Tl3CuNb2Se12 (P21/c) | PBE0 | theoretical band gap: 2.47 eV
cubic CaF2 | B3LYP | bulk modulus: 82 GPa [experiment: bulk modulus = 82.74 GPa]
monoclinic Ba6BiB3S12 (P2_1/c) | BEEF-vdW | lattice constant a: 13.123 Å | lattice constant b: 21.372 Å | lattice constant c: 8.598 Å | cell angle β: 102.04 degrees
orthorhombic Ba5In4Te4S7 (Imm2) | vdW-DF-cx | volume: 30.9 Å³ per atom [experiment: volume = 31.43 Å³/atom (293 K, diffraction)]